Calculated properties

PBE+D4 gives AlInPAs (I212121) an effective mass of electrons of 0.10 m_e.

DFT (PBE) gives a Ga-on-Si substitution (next to 4 Ge, 3 Nb, 1 Si and 2 W) in NbWGeSi₃ (Pm) (1 in every 12 substituted) a N(E) within ~0.4 eV of EF of 0.281 states/eV per atom.

DFT (r2SCAN) predicts that Ir5Co3Al8 (Amm2) (remark: doubtful: it includes the strain energy of another functional's geometry) has an enthalpy of formation of -0.87 eV atom⁻¹.

DFT (PBEsol) gives a Sn-on-Ga substitution in GaAl₂P₃ (Imm2) (biaxially strained by -2% in the (100) plane ({110} in cubic notation), substituted fraction 1/5) a unit-cell parameter a of 3.785 angstrom, a cell length b of 3.986 angstrom, a lattice constant c of 16.04 angstrom, a doped-site bond distance d_avg, averaged over the 4 nearest neighbours of 2.520 angstrom and a relative change in volume per atom of 1.813 %.

PET-OMAD-S (machine-learned potential) gives Sr₃MgSe₄ (Pm3̄m) an enthalpy of formation of -1.78 eV atom⁻¹.

rev-vdW-DF2 gives a neutral Pt vacancy defect in B19 TiPt (Pmma) (32-atom simulation cell) a N(E) within ~0.4 eV of EF of 1.015 states/eV per atom.

DFT (PBEsol) gives BaSrSi₄ (100) (I4̄m2) (slab thickness = 9.0 Å) a N(E) within ~0.2 eV of EF of 0.393 states/eV per atom.

PBEsol+D3 predicts that a neutral In vacancy defect (next to 4 P) in In₃Ga₂P₃As₂ (Cm) (30-atom simulation cell) (remark: doubtful) has a net spin magnetisation per cell of 0.176 Bohr magnetons and a maximum spin magnetic moment on a single atom of 0.019 Bohr magnetons.

rev-vdW-DF2 predicts that a two-dimensional structure of CdSiCl₆ (R3) (1L nanosheet) has a theoretical band-gap energy of 3.71 eV.

PBE+D3(BJ) gives a two-dimensional structure of SnGeSe₄ (P2/m) (layer count 2) (remark: doubtful) a N(E) within ~0.2 eV of EF of 0.103 states/eV per atom.

DFT (r2SCAN) gives an In-on-Pb substitution in ScPb₂TaO₆ (Amm2) (1 in every 6 substituted) a substitution energy E_sub of 1.06 eV.

DFT (PBEsol) predicts that the (101) surface of TiTa2Ru3 (P4/mmm) (11.6 Å film) has a work function Φ of 4.19 eV.

DFT (PBEsol) predicts that MoRuNi (100) (C2/m) (slab thickness = 9.3 Å) has a N(E) within ~0.2 eV of EF of 1.028 states/eV per atom.

DFT (r2SCAN) gives the (010) surface of wolframite-type MgWO4 (P2/c) (17.3 Å film) a surface energy per unit area of 0.66 J/m².

PBE+D3(BJ) predicts that In₃Al₆CN₈ (P1) (small pair separation) (remark: doubtful: it includes the strain energy of another functional's geometry) has a pair association energy (negative favors association) of -0.871 eV.

DFT (PBEsol) predicts that the (010) surface of CoCuSi2 (Pmc21) (5.7 Å film) has a work function Φ of 4.12 eV.

DFT-LDA gives a Sn-on-Al substitution in aluminum antimonide (AlSb) (I4̄m2) (doped with 25% tin and biaxially strained by -1.5% in the (001) plane) a unit-cell parameter a of 4.269 angstrom, a doped-site bond distance d_avg, averaged over the 4 nearest neighbours of 2.855 angstrom and a relative change in volume per atom of 4.636 %.

DFT (PBEsol) predicts that Al substituting for Mg in MgCdO2 (P-4m2) (1 in 8) has a unit-cell parameter a of 3.358 angstrom, a lattice constant c of 4.908 angstrom, a doped-site bond distance d_avg, averaged over the 4 nearest neighbours of 1.803 angstrom and a relative change in volume per atom of -0.650 %.

DFT (PBE) gives a Fe-on-Pd substitution in PdCoSi₄ (P4/mmm) (1 in every 4 substituted) a N(E) within ~0.4 eV of EF of 0.304 states/eV per atom.

DFT (PBEsol) predicts that FeB-type hafnium monosilicide (100) (Pnma) (slab thickness = 13.7 Å) has a nearest-neighbor distance averaged over all atoms of 2.545 angstrom, a geometric slab thickness excluding atomic radii of 12.03 angstrom and a shortest nearest-neighbor distance of 2.417 angstrom.

Experimentally, bulk NbP (I41md) has a band gap of 0 eV (a metal, no gap). hybrid DFT (HSE06) predicts that the (100) surface plane of niobium phosphide (NbP) (I4₁md) (slab thickness = 8.4 Å) (remark: doubtful: the step to a band edge, which was taken from another method's bands, may not hold here) has a theoretical band-gap energy of 0.00 eV.

DFT (PBE) predicts that NbRu₂Al (P4/mmm) has a softest optical mode frequency at q = 0 (negative if unstable) of 152.0 cm^-1.

DFT (r2SCAN) gives the (110) surface of KHg2 (Imma) (8.6 Å film) (remark: doubtful) a nearest-neighbor distance averaged over all atoms of 3.203 angstrom and a shortest nearest-neighbor distance of 3.024 angstrom.

DFT (PBEsol) predicts that an As-on-Si substitution in Ti₂SiGe (C2/m) (with 14.3% arsenic) has a N(E) within ~0.4 eV of EF of 0.640 states/eV per atom.

When VO2 (P21/c) is measured, the work function is 4.81 eV. DFT (PBE) predicts that the (001) surface plane of vanadium dioxide(B) (slab thickness = 12.3 Å) has a work function Φ of 4.74 eV.

vdW-DF-cx gives rutile-type palladium(II) fluoride (100) (slab thickness = 4.8 Å) (remark: doubtful: it includes the strain energy of another functional's geometry) a surface energy per unit area of 0.68 J/m².

PBE+D3(BJ) gives a two-dimensional structure of LaBiO₂I₂ (P4mm) (1L nanosheet) a theoretical band-gap energy of 1.70 eV.

PW91 predicts that a Ge-on-Al substitution (3-fold site) in Al₂CS (R3m) (with 25% germanium) has a theoretical E_LUMO − E_HOMO of 0.000 eV.

PBE+D3(BJ) predicts that Al₂TeSe (R3m) has a unit-cell parameter a of 3.901 angstrom, a lattice constant c of 24.93 angstrom, a ρ_calc of 3.951 g/cc, a nearest-neighbor distance averaged over all atoms of 2.549 angstrom and an average layer spacing d_avg of 8.310 angstrom.

PET-OMat-S (machine-learned potential) gives Sc₆Ga₂CN₇ (Cm) (small pair separation) (remark: doubtful: the cells may differ in a second way, such as a distortion that only some of them made, so their differences needn't come from the stated change) a pair association energy (negative favors association) of -0.368 eV.

In experiments on Nb (Im-3m), the mean surface energy is 2.1 J/m² (high temperature, printed temperature unit doubtful). DFT-LDA gives the (111) surface plane of niobium (Nb) (slab thickness = 4.7 Å) a surface energy per unit area of 2.75 J/m².

When In (I4/mmm) is measured, the work function is 4.12 eV. DFT (PBE) predicts that body-centered tetragonal indium (101) (slab thickness = 8.1 Å) has a work function Φ of 3.66 eV.